Simulation summary

RuCo2NiAl2 intermetallic (P3m1, #156), under 2.5 GPa by DFT (PBEsol) → volume per atom 11.5 A^3/atom
rubidium iron fluoride RbFeF6 (R-3, #148) by MS1 (remark: doubtful) → CBM effective mass 7.00 m_0
K3CeAs2S8 (P21/c, #14), using the K3CeP2S8 cell parameters by PBEsol+SOC → maximum site-projected spin moment 0.744 μB, highest atom-resolved orbital moment m_L in absolute value 0.701 μB
Co2CuAl4 intermetallic (C2/m, #12) by DFT (PBEsol) → lowest zone-center optical phonon frequency (negative if imaginary) 126.7 cm^-1
CuAgAl2S2Te2 (P1), P1 order with 58% unlike pairs by MACE-MPA-0 (machine-learned potential) → energy relative to the P1 ordering with 67% unlike pairs 14.31 meV/atom
CO2 (P42/mnm, #136), under 2 GPa by r²SCAN+rVV10 (remark: without LO-TO splitting) → maximum zone-center phonon frequency (no LO-TO splitting) 2369 cm^-1 [experiment: CO2 (alpha-CO2 (cubic), Pa-3): highest zone-centre phonon 2344 cm⁻¹ (film, 65 K, infrared transmission spectroscopy)]
hafnium scandium gallium nitride Hf6ScGaN (F-43m, #216) by DFT (PBEsol) → DOS within ~0.2 eV of E_F 1.071 states/eV per atom
copper tantalum selenide Cu3TaSe4 (I-42m, #121) by vdW-DF2 (remark: doubtful) → orientationally averaged effective hole mass (harmonic average) 1.937 m_0
magnesium tin telluride MgSn4Te5 (I4/m, #87) by DFT (PBEsol) → C44 15.21 GPa, VRH Poisson's ratio 0.262, isotropic aggregate V_P 3.636 km s⁻¹, isotropic aggregate V_S 2.066 km s⁻¹, θ_D from the mean sound velocity 219.6 K
Cd5MgSTe5 (Pmm2, #25) by evGW0@r²SCAN → computed E_g^dir 1.939 eV, median of the optical transition energies 5.580 eV
MgPb3S4 (C2/m) by TPSSh → computed E_g^dir 1.814 eV
AuPt5 intermetallic (C2/m, #12), under 16 GPa by MS1 → DOS within ~0.2 eV of E_F 1.312 states/eV per atom
La2Y2In2O (I4/mmm) by hybrid DFT (HSE06) → volume per atom 27.5 A^3/atom
SbS2 (C2/m, #12), (001) plane strained biaxially by +1.5% by HSE06+D3(BJ) → computed E_g^dir 1.889 eV
LaAg2BiO2Se2 (P4mm) by hybrid DFT (HSE06) → computed E_g^dir 1.300 eV
La8Cu2Ag (C2/m), -2.4% biaxial strain in the (010) plane by PET-OMat-S (machine-learned potential) → energy difference ΔE with respect to the unstrained lattice 6.005 meV/atom, average of the two in-plane principal stresses (tension taken as positive) -1.315 GPa